Relaxed structures from a DFT study of interstitial Cu in Sb2S3 (Pnma)

They can include metastable forms and reference structures, such as a clean host or a free molecule. Learned potentials proposed many of the starting structures, and made any amorphous part.

A periodic cell (1 Cu, 36 S and 24 Sb atoms, charge +2, net moment 1 μB), relaxed in DD-RSH-CAM with forces of up to 0.14 eV/Å left:
61
Lattice="0 0 -11.2231 0 -11.4668 0 -11.522 0 0" pbc="T T T"
Sb -11.352 -10.286 -11.209
Sb -9.377 -6.98 -10.544
Sb -5.523 -7.083 -10.383
Sb -1.727 -6.942 -10.398
S -5.897 -1.556 -10.152
S -9.72 -1.474 -10.131
S -2.193 -1.32 -10.07
S -9.503 -9.276 -9.57
S -5.553 -9.343 -9.361
S -1.696 -9.184 -9.369
Cu -3.479 -10.839 -9.267
Sb -4.02 -2.652 -8.873
Sb -7.827 -2.586 -8.858
S -7.539 -6.394 -8.776
S -11.372 -6.301 -8.755
Sb -0.144 -2.443 -8.8
S -3.707 -6.263 -8.674
S -7.814 -0.561 -7.362
S -3.992 -0.608 -7.382
S -0.147 -0.462 -7.328
Sb -11.387 -8.258 -7.166
Sb -7.593 -8.321 -7.146
Sb -3.705 -8.219 -7.107
S -9.779 -3.39 -6.661
S -5.862 -3.411 -6.597
S -2.026 -3.407 -6.574
S -5.697 -7.182 -5.918
S -1.752 -7.154 -5.896
S -9.454 -7.144 -5.93
Sb -9.774 -1.149 -5.661
Sb -6.052 -1.202 -5.549
Sb -2.043 -1.208 -5.5
Sb -3.984 -4.52 -4.863
Sb -0.132 -4.524 -4.888
Sb -7.823 -4.556 -4.799
S -11.411 -9.998 -4.562
S -7.652 -10.024 -4.586
S -3.798 -9.926 -4.639
S -7.814 -2.258 -3.906
S -0.131 -2.27 -3.887
S -3.951 -2.303 -3.841
Sb -5.723 -8.84 -3.45
Sb -1.834 -8.865 -3.389
Sb -9.531 -8.927 -3.285
S -5.891 -5.185 -3.132
S -2.013 -5.201 -3.147
S -9.702 -5.149 -3.115
S -5.728 -10.988 -1.994
S -1.83 -11.011 -2.025
S -9.496 -10.948 -1.751
Sb -2.02 -3.248 -1.633
Sb -9.699 -3.224 -1.481
Sb -5.857 -3.238 -1.511
S -3.733 -8.05 -1.164
S -11.454 -8.075 -1.005
S -7.517 -8.093 -0.951
Sb -3.761 -10.382 -0.664
S -7.778 -4.349 -0.286
S -3.918 -4.317 -0.322
S -0.107 -4.285 -0.289
Sb -7.611 -10.349 -0.025

A periodic cell (1 Cu, 36 S and 24 Sb atoms, charge +1), relaxed in DD-RSH-CAM with forces of up to 0.15 eV/Å left:
61
Lattice="0 0 -11.2231 0 -11.4668 0 -11.522 0 0" pbc="T T T"
Sb -9.594 -6.96 -10.488
Sb -5.741 -6.968 -10.385
Sb -1.925 -6.967 -10.379
S -9.618 -1.47 -10.158
S -5.777 -1.48 -10.181
S -1.939 -1.475 -10.179
S -9.607 -9.227 -9.502
S -5.843 -9.222 -9.431
S -1.849 -9.227 -9.428
Sb -3.856 -2.58 -8.948
Sb -7.689 -2.536 -8.885
Sb -0.022 -2.531 -8.881
S -11.505 -6.295 -8.729
S -7.692 -6.297 -8.73
S -3.835 -6.261 -8.677
Cu -3.858 -10.177 -8.633
S -3.85 -0.618 -7.379
S -7.686 -0.53 -7.38
S -0.009 -0.529 -7.374
Sb -11.494 -8.256 -7.16
Sb -7.673 -8.257 -7.162
Sb -3.817 -8.102 -6.936
S -9.598 -3.398 -6.613
S -5.755 -3.396 -6.596
S -1.919 -3.394 -6.594
S -9.582 -7.154 -5.918
S -5.799 -7.08 -5.865
S -1.834 -7.081 -5.858
Sb -5.831 -1.165 -5.593
Sb -1.863 -1.172 -5.575
Sb -9.608 -1.147 -5.648
Sb -11.506 -4.506 -4.856
Sb -7.68 -4.501 -4.862
Sb -3.83 -4.479 -4.84
S -3.863 -9.877 -4.568
S -7.708 -9.988 -4.536
S -0.015 -9.984 -4.533
S -7.682 -2.242 -3.901
S -3.84 -2.248 -3.855
S 0 -2.241 -3.902
Sb -9.62 -8.922 -3.272
Sb -5.803 -8.88 -3.268
Sb -1.917 -8.879 -3.26
S -5.763 -5.157 -3.133
S -1.898 -5.155 -3.13
S -9.594 -5.138 -3.138
S -5.788 -10.978 -1.87
S -1.918 -10.976 -1.865
S -9.611 -10.941 -1.759
Sb -5.748 -3.211 -1.568
Sb -1.893 -3.209 -1.561
Sb -9.583 -3.212 -1.522
S -7.668 -8.074 -0.964
S -3.846 -8.089 -1.02
S -0.019 -8.077 -0.968
Sb -3.86 -10.418 -0.321
S -11.49 -4.316 -0.312
S -7.667 -4.315 -0.315
S -3.816 -4.298 -0.335
Sb -11.504 -10.323 0.001
Sb -7.736 -10.327 -0.009

A periodic cell (1 Cu, 36 S and 24 Sb atoms, net moment 1 μB), relaxed in DD-RSH-CAM with forces of up to 0.14 eV/Å left:
61
Lattice="0 0 -11.2231 0 -11.4668 0 -11.522 0 0" pbc="T T T"
Sb -7.714 -10.266 -11.218
Sb -0.046 -10.271 -11.214
Sb -1.841 -6.922 -10.467
Sb -9.56 -6.899 -10.443
Sb -5.742 -6.92 -10.433
S -1.685 -1.361 -10.415
S -5.803 -1.57 -10.22
S -9.628 -1.392 -10.18
S -5.736 -9.171 -9.474
S -1.891 -9.173 -9.498
S -9.571 -9.133 -9.445
Sb -4.467 -3.613 -9.338
Cu -3.624 -1.06 -9.288
Sb -0.047 -2.466 -8.99
Sb -7.766 -2.491 -8.912
S -3.784 -6.357 -8.718
S -11.494 -6.242 -8.715
S -7.641 -6.243 -8.703
S -7.714 -0.498 -7.393
S -0.031 -0.51 -7.364
Sb -11.48 -8.23 -7.186
Sb -7.641 -8.242 -7.191
S -3.84 -0.293 -7.178
Sb -3.801 -8.327 -6.989
S -9.606 -3.411 -6.578
S -5.772 -3.374 -6.619
S -1.945 -3.377 -6.581
S -9.555 -7.165 -5.941
S -5.719 -7.145 -5.903
S -1.867 -7.134 -5.9
Sb -9.669 -1.156 -5.658
Sb -5.749 -1.105 -5.695
Sb -1.986 -1.111 -5.632
Sb -7.738 -4.535 -4.86
Sb -3.83 -4.468 -4.906
Sb -0.07 -4.492 -4.896
S -7.673 -9.991 -4.535
S -0.002 -9.973 -4.518
S -3.833 -9.876 -4.494
S -3.874 -2.243 -3.883
S -11.5 -2.286 -3.84
S -7.698 -2.325 -3.808
Sb -9.594 -8.93 -3.265
Sb -5.803 -8.88 -3.239
Sb -1.873 -8.837 -3.224
S -5.76 -5.187 -3.158
S -9.615 -5.19 -3.149
S -1.942 -5.137 -3.141
Sb -5.866 -3.169 -1.755
S -9.575 -10.913 -1.748
S -5.746 -10.897 -1.736
S -1.918 -10.861 -1.748
Sb -9.593 -3.198 -1.65
Sb -1.82 -3.126 -1.619
S -11.48 -7.999 -0.984
S -7.672 -8.014 -0.959
S -3.825 -7.982 -0.995
S -11.512 -4.287 -0.361
S -7.68 -4.252 -0.362
S -3.832 -4.347 -0.446
Sb -3.862 -10.213 -0.018

A periodic cell (1 Cu, 36 S and 24 Sb atoms, charge -1), relaxed in DD-RSH-CAM with forces of up to 0.14 eV/Å left:
61
Lattice="0 0 -11.2231 0 -11.4668 0 -11.522 0 0" pbc="T T T"
Sb -7.709 -10.235 -11.208
Sb -3.901 -10.199 -11.198
Sb -9.548 -6.913 -10.464
Sb -1.826 -6.922 -10.496
S -1.636 -1.316 -10.455
Sb -5.712 -6.784 -10.317
S -5.814 -1.502 -10.254
S -9.634 -1.382 -10.217
S -1.884 -9.174 -9.512
S -5.745 -9.147 -9.474
S -9.556 -9.124 -9.426
Sb -4.605 -3.689 -9.389
Cu -3.493 -1.376 -9.131
Sb -7.719 -2.499 -9.036
Sb -0.024 -2.451 -9.036
S -3.758 -6.361 -8.683
S -11.5 -6.251 -8.726
S -7.626 -6.246 -8.664
S -7.709 -0.528 -7.421
S -0.037 -0.518 -7.365
Sb -7.639 -8.279 -7.186
Sb -11.474 -8.229 -7.183
S -3.843 -0.299 -7.194
Sb -3.793 -8.349 -6.97
S -9.603 -3.417 -6.584
S -5.793 -3.38 -6.584
S -1.949 -3.365 -6.553
S -9.543 -7.162 -5.958
S -5.712 -7.164 -5.906
S -1.863 -7.128 -5.908
Sb -9.677 -1.157 -5.692
Sb -5.769 -1.099 -5.722
Sb -2.012 -1.1 -5.591
Sb -7.75 -4.534 -4.859
Sb -3.848 -4.457 -4.911
Sb -0.104 -4.486 -4.916
S -7.663 -9.954 -4.531
S -3.828 -9.858 -4.47
S -0.009 -9.939 -4.534
S -11.491 -2.284 -3.863
S -3.877 -2.229 -3.886
S -7.713 -2.338 -3.777
Sb -9.591 -8.925 -3.255
Sb -5.8 -8.848 -3.208
Sb -1.874 -8.808 -3.209
S -5.775 -5.186 -3.158
S -9.621 -5.216 -3.148
S -1.941 -5.113 -3.149
S -9.575 -10.913 -1.772
S -1.904 -10.844 -1.759
S -5.759 -10.875 -1.735
Sb -9.607 -3.218 -1.692
Sb -5.876 -3.169 -1.748
Sb -1.82 -3.113 -1.556
S -11.468 -7.983 -0.971
S -7.688 -7.997 -0.97
S -3.815 -7.993 -1.002
S -3.821 -4.346 -0.478
S -7.688 -4.243 -0.356
S -11.519 -4.313 -0.342
Sb -0.071 -10.309 -0.018

A periodic cell (1 Cu, 36 S and 24 Sb atoms, charge -2, net moment 1 μB), relaxed in DD-RSH-CAM:
61
Lattice="0 0 -11.2231 0 -11.4668 0 -11.522 0 0" pbc="T T T"
Sb -7.639 -10.262 -11.221
Sb -1.91 -6.868 -10.474
Sb -9.59 -6.907 -10.371
Sb -5.794 -6.894 -10.443
S -5.851 -1.319 -10.396
S -1.719 -1.304 -10.436
S -9.629 -1.407 -10.273
S -9.626 -9.174 -9.502
S -5.791 -9.18 -9.544
S -1.934 -9.113 -9.545
Sb -7.388 -2.905 -9.385
Cu -3.736 -1.242 -9.351
Sb -4.469 -3.815 -9.267
Sb -0.007 -2.445 -9.14
S -3.889 -6.276 -8.779
S -7.696 -6.277 -8.697
S -0.003 -6.243 -8.708
S -7.672 -0.614 -7.383
S -0.017 -0.51 -7.396
S -3.864 -0.378 -7.248
Sb -11.516 -8.206 -7.069
Sb -7.654 -8.239 -6.984
Sb -3.457 -8.864 -6.721
S -9.645 -3.441 -6.528
S -5.73 -3.437 -6.491
S -1.931 -3.393 -6.516
S -9.602 -7.091 -5.891
S -1.864 -7.078 -5.897
S -5.9 -7.129 -5.767
Sb -9.543 -1.143 -5.76
Sb -5.838 -1.113 -5.721
Sb -1.927 -1.092 -5.695
Sb -11.488 -4.464 -4.842
Sb -7.672 -4.545 -4.83
Sb -3.767 -4.48 -4.846
S -7.721 -9.958 -4.517
S -3.849 -9.886 -4.454
S -0.037 -9.877 -4.523
S -7.699 -2.282 -3.81
S -3.833 -2.28 -3.776
S -11.514 -2.279 -3.745
Sb -5.896 -8.73 -3.318
Sb -9.636 -8.883 -3.191
Sb -1.813 -8.759 -3.102
S -1.917 -5.159 -3.053
S -9.58 -5.148 -3.058
S -5.789 -5.136 -3.106
S -9.634 -10.916 -1.788
S -5.759 -10.805 -1.802
S -1.936 -10.846 -1.785
Sb -5.754 -3.029 -1.811
Sb -9.647 -3.08 -1.639
Sb -1.835 -3.098 -1.635
S -0.01 -8.02 -1.074
S -7.728 -8.003 -1.009
S -3.841 -7.932 -1.008
S -3.894 -4.324 -0.465
S -7.643 -4.218 -0.376
S -11.501 -4.24 -0.339
Sb -11.511 -10.317 -0.008
Sb -3.865 -10.18 -0.042

A periodic cell (1 Cu, 36 S and 24 Sb atoms, charge -3), relaxed in DD-RSH-CAM:
61
Lattice="0 0 -11.2231 0 -11.4668 0 -11.522 0 0" pbc="T T T"
Sb -1.808 -6.802 -10.459
Sb -5.832 -6.869 -10.408
S -5.864 -1.271 -10.404
S -1.718 -1.285 -10.447
Sb -9.653 -6.855 -10.328
S -9.619 -1.38 -10.278
S -9.572 -9.174 -9.581
S -5.804 -9.176 -9.604
S -1.981 -9.086 -9.636
Sb -7.336 -2.929 -9.406
Cu -3.743 -1.201 -9.378
Sb -4.433 -3.804 -9.264
Sb -11.514 -2.448 -9.191
S -0.013 -6.305 -8.754
S -3.928 -6.241 -8.77
S -7.716 -6.239 -8.691
S 0 -0.525 -7.396
S -7.668 -0.637 -7.345
S -3.847 -0.396 -7.244
Sb -3.263 -9.039 -6.759
Sb -7.694 -8.174 -6.849
Sb -0.33 -8.669 -6.72
S -9.651 -3.472 -6.528
S -5.713 -3.444 -6.477
S -1.905 -3.417 -6.503
S -1.91 -7.024 -5.861
S -9.584 -7.092 -5.77
S -5.93 -7.035 -5.703
Sb -9.535 -1.174 -5.745
Sb -5.865 -1.137 -5.655
Sb -1.921 -1.097 -5.721
Sb -11.459 -4.506 -4.852
Sb -7.641 -4.646 -4.839
Sb -3.756 -4.501 -4.835
S -7.731 -9.933 -4.522
S -0.077 -9.918 -4.5
S -3.799 -9.923 -4.449
S -7.682 -2.29 -3.838
S -3.82 -2.286 -3.783
S -11.502 -2.311 -3.729
Sb -5.867 -8.739 -3.277
Sb -9.593 -8.77 -3.25
Sb -1.938 -8.71 -3.062
S -5.775 -5.125 -3.087
S -9.557 -5.141 -3.034
S -1.918 -5.148 -3.028
S -9.678 -10.853 -1.854
S -5.748 -10.846 -1.863
S -1.912 -10.823 -1.805
Sb -5.755 -3 -1.803
Sb -1.836 -3.065 -1.654
Sb -9.63 -3.045 -1.673
S -7.704 -8.002 -1.144
S -3.87 -7.953 -1.126
S -0.018 -7.962 -1.063
S -3.903 -4.286 -0.466
S -11.485 -4.186 -0.356
S -7.616 -4.203 -0.388
Sb -7.654 -10.231 -0.059
Sb -3.858 -10.168 -0.087
Sb -11.471 -10.267 -0.029

A periodic cell (36 S and 24 Sb atoms), relaxed in DD-RSH-CAM:
60
Lattice="0 0 -11.2231 0 -11.4668 0 -11.522 0 0" pbc="T T T"
Sb -3.787 -10.267 -11.215
Sb -9.523 -6.908 -10.493
Sb -5.676 -6.91 -10.492
Sb -1.841 -6.907 -10.507
S -5.812 -1.45 -10.182
S -1.978 -1.453 -10.176
S -9.661 -1.448 -10.159
S -5.739 -9.151 -9.496
S -9.58 -9.141 -9.492
S -1.888 -9.148 -9.507
Sb -7.742 -2.513 -8.9
Sb -3.901 -2.531 -8.934
Sb -0.061 -2.522 -8.903
S -11.506 -6.255 -8.758
S -7.653 -6.25 -8.758
S -3.802 -6.245 -8.762
S -7.723 -0.537 -7.378
S -3.901 -0.545 -7.39
S -0.069 -0.542 -7.378
Sb -11.485 -8.227 -7.214
Sb -7.641 -8.227 -7.222
Sb -3.807 -8.213 -7.213
S -9.64 -3.419 -6.628
S -5.8 -3.429 -6.605
S -1.968 -3.429 -6.614
S -9.57 -7.174 -5.954
S -5.725 -7.152 -5.961
S -1.886 -7.159 -5.951
Sb -2.03 -1.172 -5.662
Sb -9.716 -1.193 -5.618
Sb -5.861 -1.173 -5.647
Sb -7.749 -4.543 -4.861
Sb -3.924 -4.524 -4.895
Sb -0.082 -4.538 -4.865
S -7.688 -10.023 -4.567
S -3.845 -10.025 -4.554
S -0.006 -10.029 -4.558
S -7.738 -2.292 -3.898
S -3.885 -2.288 -3.902
S -0.032 -2.288 -3.901
Sb -9.603 -8.96 -3.307
Sb -5.769 -8.968 -3.294
Sb -1.917 -8.965 -3.291
S -9.641 -5.183 -3.137
S -5.803 -5.176 -3.144
S -1.945 -5.175 -3.144
S -9.583 -10.931 -1.757
S -5.747 -10.934 -1.746
S -1.908 -10.934 -1.746
Sb -9.62 -3.208 -1.607
Sb -5.785 -3.197 -1.612
Sb -1.937 -3.206 -1.602
S -11.499 -8.037 -1.011
S -7.667 -8.034 -1.004
S -3.829 -8.041 -1.014
S -7.692 -4.278 -0.35
S -3.856 -4.28 -0.357
S -0.016 -4.276 -0.342
Sb -11.476 -10.274 -0.013
Sb -7.642 -10.279 -0.018

A periodic cell (1 Cu, 36 S and 24 Sb atoms, charge -1), relaxed in HSE06 with forces of up to 0.13 eV/Å left:
61
Lattice="0 0 -11.2231 0 -11.4668 0 -11.522 0 0" pbc="T T T"
Sb -7.719 -10.242 -11.217
Sb -3.903 -10.202 -11.184
Sb -9.547 -6.92 -10.468
Sb -1.824 -6.922 -10.493
S -1.693 -1.32 -10.419
Sb -5.705 -6.8 -10.324
S -5.8 -1.487 -10.235
S -9.655 -1.382 -10.234
S -1.885 -9.169 -9.507
S -5.737 -9.143 -9.472
S -9.553 -9.124 -9.428
Sb -4.614 -3.668 -9.37
Cu -3.475 -1.429 -9.101
Sb -7.717 -2.488 -9.042
Sb -0.036 -2.445 -9.037
S -3.759 -6.364 -8.682
S -11.496 -6.254 -8.727
S -7.622 -6.245 -8.67
S -7.706 -0.515 -7.433
S -0.031 -0.514 -7.375
Sb -7.639 -8.265 -7.187
Sb -11.471 -8.228 -7.185
S -3.839 -0.325 -7.238
Sb -3.794 -8.34 -6.991
S -9.598 -3.411 -6.594
S -5.797 -3.382 -6.592
S -1.945 -3.37 -6.554
S -9.545 -7.164 -5.958
S -5.707 -7.166 -5.905
S -1.863 -7.139 -5.911
Sb -9.681 -1.155 -5.703
Sb -5.762 -1.097 -5.75
Sb -2.012 -1.107 -5.605
Sb -7.759 -4.521 -4.855
Sb -3.849 -4.458 -4.899
Sb -0.099 -4.479 -4.912
S -7.661 -9.957 -4.525
S -11.517 -9.949 -4.527
S -3.825 -9.876 -4.473
S -11.492 -2.273 -3.878
S -3.874 -2.229 -3.887
S -7.708 -2.329 -3.782
Sb -9.585 -8.926 -3.254
Sb -5.791 -8.865 -3.208
Sb -1.872 -8.833 -3.211
S -5.772 -5.179 -3.156
S -9.624 -5.203 -3.138
S -1.938 -5.106 -3.144
S -9.576 -10.909 -1.759
S -1.899 -10.855 -1.75
Sb -5.874 -3.161 -1.758
S -5.762 -10.879 -1.729
Sb -9.61 -3.201 -1.683
Sb -1.834 -3.114 -1.556
S -11.469 -7.992 -0.959
S -7.683 -8.003 -0.967
S -3.809 -7.997 -0.997
S -3.823 -4.331 -0.471
S -7.689 -4.221 -0.361
S -0.001 -4.294 -0.342
Sb -0.075 -10.312 -0.007

A periodic cell (1 Cu, 36 S and 24 Sb atoms, charge -1), relaxed in r2SCAN+rVV10:
61
Lattice="0 0 -11.2231 0 -11.4668 0 -11.522 0 0" pbc="T T T"
Sb -3.898 -10.217 -11.186
Sb -9.548 -6.9 -10.459
Sb -1.825 -6.905 -10.493
S -1.7 -1.323 -10.426
Sb -5.711 -6.796 -10.326
S -5.777 -1.466 -10.248
S -9.661 -1.383 -10.245
S -5.738 -9.162 -9.451
S -1.885 -9.178 -9.497
S -9.56 -9.135 -9.418
Sb -4.582 -3.669 -9.338
Sb -7.702 -2.509 -9.069
Cu -3.455 -1.434 -9.1
Sb -0.037 -2.487 -9.043
S -3.756 -6.338 -8.66
S -11.498 -6.226 -8.706
S -7.627 -6.225 -8.648
S -7.707 -0.492 -7.46
S -0.038 -0.499 -7.398
S -3.839 -0.305 -7.275
Sb -7.642 -8.29 -7.177
Sb -11.476 -8.247 -7.173
Sb -3.793 -8.368 -6.974
S -9.596 -3.416 -6.603
S -5.803 -3.385 -6.585
S -1.954 -3.379 -6.573
S -9.545 -7.155 -5.936
S -5.706 -7.159 -5.889
S -1.861 -7.132 -5.889
Sb -5.774 -1.077 -5.751
Sb -9.679 -1.134 -5.708
Sb -2.003 -1.098 -5.606
Sb -7.76 -4.537 -4.853
Sb -3.85 -4.473 -4.89
Sb -0.095 -4.499 -4.918
S -0.002 -9.963 -4.55
S -7.667 -9.974 -4.545
S -3.824 -9.902 -4.484
S -11.498 -2.26 -3.881
S -3.877 -2.216 -3.872
S -7.714 -2.313 -3.765
Sb -9.589 -8.908 -3.273
Sb -5.792 -8.854 -3.222
Sb -1.873 -8.813 -3.217
S -9.632 -5.21 -3.116
S -5.775 -5.189 -3.13
S -1.934 -5.127 -3.127
S -9.575 -10.933 -1.789
S -5.758 -10.909 -1.752
S -1.903 -10.878 -1.776
Sb -5.865 -3.124 -1.754
Sb -9.621 -3.172 -1.668
Sb -1.835 -3.084 -1.551
S -11.47 -7.976 -0.98
S -7.678 -7.996 -0.982
S -3.818 -7.987 -1.01
S -3.816 -4.336 -0.468
S -0.008 -4.3 -0.315
S -7.689 -4.222 -0.347
Sb -7.717 -10.264 -0.001
Sb -0.07 -10.327 -0.015

A periodic cell (1 Cu, 36 S and 24 Sb atoms, charge +3), relaxed in DD-RSH-CAM:
61
Lattice="0 0 -11.2231 0 -11.4668 0 -11.522 0 0" pbc="T T T"
Sb -11.373 -10.232 -11.053
Sb -9.296 -6.983 -10.544
Sb -5.466 -7.034 -10.364
Sb -1.628 -6.872 -10.35
S -2.541 -1.106 -10.333
S -5.961 -1.605 -10.201
S -9.682 -1.544 -10.109
S -9.474 -9.264 -9.509
Cu -3.733 -10.848 -9.449
S -5.52 -9.35 -9.407
S -1.724 -9.121 -9.356
Sb -7.805 -2.678 -8.903
Sb -4.012 -2.554 -8.933
S -7.466 -6.457 -8.731
S -11.323 -6.257 -8.687
Sb -0.009 -2.478 -8.659
S -3.716 -6.257 -8.625
S -3.998 -0.527 -7.455
S -7.788 -0.602 -7.418
S -0.197 -0.405 -7.363
Sb -11.375 -8.254 -7.172
Sb -7.593 -8.374 -7.082
Sb -3.674 -8.264 -7.129
S -9.918 -3.318 -6.852
S -5.801 -3.431 -6.649
S -2.051 -3.428 -6.565
S -5.683 -7.254 -5.856
S -9.429 -7.204 -5.888
S -1.749 -7.193 -5.872
Sb -9.769 -1.092 -5.735
Sb -6.038 -1.211 -5.632
Sb -2.033 -1.23 -5.472
Sb -3.997 -4.504 -4.962
Sb -0.192 -4.555 -4.858
Sb -7.801 -4.596 -4.727
S -3.762 -9.952 -4.601
S -11.419 -10.064 -4.503
S -7.611 -10.097 -4.509
S -7.868 -2.239 -4.015
S -0.115 -2.257 -3.929
S -3.95 -2.328 -3.847
Sb -5.693 -8.815 -3.504
Sb -1.81 -8.85 -3.396
Sb -9.523 -8.994 -3.211
S -5.936 -5.192 -3.15
S -1.992 -5.222 -3.167
S -9.699 -5.145 -3.103
S -5.662 -11 -1.874
S -1.823 -10.974 -1.926
S -9.515 -10.98 -1.677
Sb -2.029 -3.25 -1.671
Sb -9.704 -3.225 -1.452
Sb -5.87 -3.225 -1.501
S -3.686 -7.973 -1.133
S -11.419 -8.054 -0.929
S -7.525 -8.113 -0.93
Sb -3.726 -10.281 -0.648
S -3.938 -4.347 -0.392
S -7.776 -4.375 -0.274
S -0.116 -4.286 -0.308
Sb -7.62 -10.382 -0.002

A periodic cell (1 Cu, 36 S and 24 Sb atoms, charge +3), relaxed in DD-RSH-CAM:
61
Lattice="0 0 -11.2231 0 -11.4668 0 -11.522 0 0" pbc="T T T"
Sb -11.369 -10.263 -11.125
Sb -9.345 -6.981 -10.586
Sb -1.667 -6.924 -10.42
Sb -5.487 -7.082 -10.317
S -5.904 -1.528 -10.183
S -9.692 -1.51 -10.098
S -2.326 -1.242 -10.126
S -9.48 -9.27 -9.571
S -1.741 -9.184 -9.407
Cu -3.626 -10.866 -9.317
S -5.549 -9.368 -9.325
Sb -7.792 -2.595 -8.888
Sb -4 -2.609 -8.934
S -7.489 -6.425 -8.776
S -11.364 -6.298 -8.758
Sb -0.038 -2.484 -8.666
S -3.714 -6.259 -8.644
S -7.769 -0.573 -7.368
S -4.01 -0.623 -7.362
S -0.175 -0.437 -7.323
Sb -11.399 -8.263 -7.184
Sb -7.597 -8.354 -7.124
Sb -3.707 -8.231 -7.1
S -9.863 -3.33 -6.806
S -5.851 -3.449 -6.555
S -2.034 -3.429 -6.554
S -9.468 -7.164 -5.964
S -5.705 -7.195 -5.903
S -1.744 -7.159 -5.891
Sb -9.738 -1.131 -5.687
Sb -6.018 -1.209 -5.562
Sb -2.02 -1.229 -5.466
Sb -3.997 -4.497 -4.946
Sb -0.168 -4.56 -4.806
Sb -7.803 -4.593 -4.723
S -7.65 -10.037 -4.583
S -3.782 -9.916 -4.636
S -11.403 -10.033 -4.545
S -7.874 -2.273 -3.924
S -0.111 -2.273 -3.874
S -3.942 -2.328 -3.826
Sb -5.713 -8.804 -3.492
Sb -1.817 -8.84 -3.42
Sb -9.519 -8.939 -3.295
S -9.706 -5.18 -3.061
S -5.922 -5.19 -3.135
S -1.986 -5.223 -3.128
S -5.716 -10.969 -1.996
S -1.836 -10.977 -2
S -9.489 -10.94 -1.734
Sb -2.015 -3.258 -1.626
Sb -9.711 -3.246 -1.452
Sb -5.867 -3.229 -1.518
S -3.733 -7.975 -1.247
S -11.448 -8.061 -0.969
S -7.512 -8.07 -0.971
Sb -3.755 -10.291 -0.703
S -7.765 -4.346 -0.262
S -3.951 -4.34 -0.35
S -0.127 -4.304 -0.262
Sb -7.603 -10.346 -0.077

A periodic cell (1 Cu, 36 S and 24 Sb atoms, charge -1), relaxed in DD-RSH-CAM with forces of up to 0.16 eV/Å left:
61
Lattice="0 0 -11.2231 0 -11.4668 0 -11.522 0 0" pbc="T T T"
Sb -7.697 -10.253 -11.208
Sb -3.87 -10.196 -11.185
Sb -1.832 -6.927 -10.497
S -1.659 -1.331 -10.45
Sb -9.56 -6.909 -10.439
Sb -5.721 -6.817 -10.349
S -5.803 -1.498 -10.268
S -9.646 -1.383 -10.229
S -5.75 -9.158 -9.474
S -1.888 -9.167 -9.503
S -9.566 -9.132 -9.426
Sb -4.599 -3.731 -9.345
Cu -3.572 -1.334 -9.187
Sb -7.697 -2.534 -9.084
Sb -0.035 -2.455 -9.044
S -3.77 -6.361 -8.702
S -7.641 -6.256 -8.668
S -11.497 -6.248 -8.717
S -7.694 -0.543 -7.434
S -0.039 -0.514 -7.376
Sb -7.64 -8.276 -7.181
Sb -11.481 -8.233 -7.179
S -3.831 -0.294 -7.198
Sb -3.796 -8.359 -6.945
S -9.604 -3.421 -6.585
S -5.778 -3.381 -6.587
S -1.953 -3.372 -6.565
S -9.551 -7.171 -5.948
S -5.712 -7.155 -5.903
S -1.866 -7.128 -5.902
Sb -9.649 -1.162 -5.694
Sb -5.763 -1.088 -5.747
Sb -1.977 -1.11 -5.613
Sb -7.759 -4.526 -4.863
Sb -3.842 -4.452 -4.885
Sb -0.102 -4.477 -4.913
S -7.669 -9.965 -4.515
S -3.826 -9.859 -4.475
S -0.012 -9.947 -4.528
S -11.487 -2.272 -3.871
S -3.872 -2.23 -3.864
S -7.719 -2.321 -3.801
Sb -9.596 -8.918 -3.254
Sb -5.806 -8.857 -3.206
Sb -1.865 -8.816 -3.207
S -9.621 -5.186 -3.139
S -5.778 -5.172 -3.147
S -1.933 -5.117 -3.134
S -9.586 -10.908 -1.763
S -1.911 -10.851 -1.758
S -5.743 -10.875 -1.728
Sb -9.612 -3.187 -1.666
Sb -5.84 -3.149 -1.747
Sb -1.827 -3.104 -1.567
S -11.475 -7.991 -0.974
S -7.683 -8.011 -0.972
S -3.817 -7.984 -0.984
S -3.827 -4.342 -0.477
S -11.52 -4.297 -0.341
S -7.683 -4.214 -0.347
Sb -0.058 -10.309 -0.016

A periodic cell (1 Cu, 36 S and 24 Sb atoms, charge -1), relaxed in r2SCAN+rVV10 with forces of up to 0.16 eV/Å left:
61
Lattice="0 0 -11.2231 0 -11.4668 0 -11.522 0 0" pbc="T T T"
Sb -7.708 -10.261 -11.217
Sb -3.896 -10.215 -11.19
Sb -9.547 -6.898 -10.46
Sb -1.829 -6.903 -10.495
S -1.722 -1.322 -10.417
Sb -5.709 -6.788 -10.325
S -5.775 -1.46 -10.251
S -9.662 -1.393 -10.238
S -5.741 -9.16 -9.455
S -1.882 -9.177 -9.5
S -9.56 -9.134 -9.418
Sb -4.573 -3.669 -9.329
Sb -7.696 -2.51 -9.064
Cu -3.498 -1.406 -9.118
Sb -0.047 -2.486 -9.042
S -3.755 -6.341 -8.66
S -11.5 -6.228 -8.708
S -7.628 -6.223 -8.649
S -7.7 -0.493 -7.455
S -0.04 -0.5 -7.399
S -3.843 -0.305 -7.278
Sb -7.642 -8.292 -7.179
Sb -11.475 -8.247 -7.171
Sb -3.792 -8.377 -6.959
S -9.595 -3.415 -6.612
S -5.798 -3.385 -6.581
S -1.955 -3.379 -6.572
S -9.545 -7.156 -5.94
S -5.706 -7.157 -5.891
S -1.861 -7.13 -5.889
Sb -9.672 -1.136 -5.711
Sb -5.77 -1.079 -5.735
Sb -2.002 -1.095 -5.608
Sb -7.754 -4.539 -4.856
Sb -3.846 -4.475 -4.891
Sb -0.09 -4.506 -4.921
S -0.006 -9.963 -4.552
S -7.665 -9.974 -4.548
S -3.826 -9.897 -4.486
S -11.496 -2.267 -3.882
S -3.873 -2.218 -3.869
S -7.712 -2.314 -3.77
Sb -9.59 -8.916 -3.268
Sb -5.795 -8.852 -3.218
Sb -1.873 -8.81 -3.215
S -9.631 -5.215 -3.118
S -5.773 -5.186 -3.13
S -1.929 -5.122 -3.127
S -9.574 -10.941 -1.789
S -5.757 -10.909 -1.753
S -1.906 -10.878 -1.776
Sb -9.618 -3.178 -1.673
Sb -5.861 -3.125 -1.745
Sb -1.834 -3.081 -1.552
S -11.471 -7.982 -0.983
S -7.678 -7.998 -0.985
S -3.818 -7.983 -1.017
S -3.813 -4.328 -0.459
S -0.01 -4.295 -0.315
S -7.686 -4.224 -0.344
Sb -0.067 -10.336 -0.017
